Computed values

Formula & Symmetry & System & Functional & Remark & Result & measured \\
\hline
rhombohedral PtCoO2 & R-3m & - & SevenNet-l3i5 (machine-learned potential) & - & V/N 10.6 Å³/atom & - \\
breithauptite (NiSb) & P6_3/mmc & - & LAK & doubtful: it includes the strain energy of another functional's geometry & ΔEf -0.11 eV per atom & formation enthalpy = -66 kJ/mol (298 K, thermochemical tables) \\
trigonal CdZnSe2 & P3m1 & ε_biax = -0.5% in the (0001) plane & PBEsol & - & strain perpendicular to the (0001) plane 0.371 % & - \\
rhombohedral Ru4SnSi3 & R3 & - & r2SCAN & - & ΔEf -0.41 eV per atom & - \\
simple cubic Sn & - & under 1 GPa pressure & PBE+D3(BJ) & - & V/N 27.6 Å³/atom & Sn (I41/amd) at ambient pressure: volume = 27.05 Å³/atom (diffraction) \\
Ga & Cmce & -3.6% biaxial strain in the (001) plane & SevenNet-0 (machine-learned potential) & doubtful: it relaxed to a cell whose proportions differ from the given one's by over 8% & energy difference ΔE with respect to the unstrained lattice 6.433 meV/atom; average in-plane stress (σxx + σyy)/2 (tensile > 0) -1.482 GPa & - \\
hexagonal SnSiC2 & P6_3mc & uniaxially strained by -1% along [0001] & PBE & - & static relative permittivity 12.2 & - \\
orthorhombic CsCu2I3 & Cmcm & - & GLLB-SC & - & theoretical band gap Eg 4.21 eV & - \\
tetragonal Hf2Si2PI & P4mm & - & SevenNet-0 (machine-learned potential) & doubtful: it relaxed to a cell whose proportions differ from the given one's by over 8% & isotropic shear modulus μ (Hill approximation) 32.01 GPa; E_Hill 81.29 GPa; c11 175.3 GPa; c12 93.24 GPa; c13 30.97 GPa; c33 40.46 GPa & - \\
tetragonal MgLaLuO4 & I4mm & under 9 GPa pressure & PBE & - & theoretical band gap Eg 2.86 eV & - \\
hexagonal YCo3B2 & P6/mmm & ε_biax = +1% in the (0001) plane & PBE & - & V/N 11.0 Å³/atom & unstrained YCo3B2 (P6/mmm): volume = 11.01 Å³/atom (diffraction) \\
rhombohedral WTi4C5 & R-3m & ε_biax = -0.75% in the (0001) plane & PBEsol & - & V/N 9.9 Å³/atom & - \\
ilmenite-type MnGeO3 & R-3 & -3.6% strain along [0001], no Poisson relaxation & LDA & - & total magnetic moment per atom 0.00 μB/atom & - \\
GeTe & - & sheet & HSE06 & - & electron affinity 3.27 eV & - \\
α-cristobalite SiO2 & P4_12_12 & uniaxially strained by -1.5% along [001] & PBE & - & energy difference ΔE with respect to the unstrained lattice 0.805 meV/atom; tension-positive uniaxial stress -0.684 GPa & - \\
MgF2 & Imma & started as C2/m & revPBE+D3(BJ) & - & V/N 19.6 Å³/atom & MgF2 (P42/mnm): volume = 10.73 Å³/atom (diffraction) \\